Calculated properties

Compound; Symmetry; System; expt.; Theory; Cell volume per atom [Å³ per atom]
Cd₂Be₃S₃Se₂; No. 160; -; -; Hartree-Fock; 21.0
Nb₃Rh; No. 223; uniaxial [110] strain of +0.5%; unstrained Nb3Rh (Pm-3n): volume = 16.73 Å³/atom (diffraction); r²SCAN+SOC; 17.1
Cs2AgCl; R3m; -; -; DFT-r2SCAN; 47.9
ZrTi₂O₆; No. 8; -; -; CHGNet 0.3.0 (machine-learned potential); 12.0
HfPtZn2; Fm-3m; -; -; optB86b-vdW; 15.4
α-quartz silica; -; -; volume = 12.62 Å³/atom (diffraction); DFT (LDA); 12.3
LaSn3P4; Pm-3m; -; -; DFT-PBEsol; 22.9
MgIr₃; No. 44; ε_biax = -1.5% in the (001) plane; -; DFT-r2SCAN; 14.1
Mg₅CdS₆; No. 12; -; -; DFT-r2SCAN; 18.1
Mg₆NPAs₂; No. 225; -; -; DFT-HSE06; 17.9
Mg2Cu3S4Te; R3m; +1.5% uniaxial strain along [0001]; -; DFT-r2SCAN; 21.1
Ni2Ag5; C2/m; -; -; DFT-r2SCAN; 15.3